Mo6C5 (space group C2/m), (110) surface, 8.8 Å film
functional: GGA-PBEsol
γ_surf: 2.1 J/m2

orthorhombic germanium(II) selenide, two-dimensional structure, N = 3 layers
functional: rVV10
ionization potential: 4.8 eV
measured: GeSe (orthorhombic (GeS-type, Pnma)): ionisation energy 5.47 eV (photoemission)

SnGe2SiO8 (space group Cmmm), neutral O vacancy (next to 2 Ge and 1 Sn), 24-atom cell
functional: HSE06@PBE
calculated largest eigenvalue gap in the neighborhood of the Fermi level: 3.255 eV
calculated HOMO-LUMO gap: 3.255 eV

Hg4Te3Se (space group P-43m)
functional: rSCAN
remark: doubtful: it includes the strain energy of another functional's geometry
formation energy from the elements: -0.2 eV per atom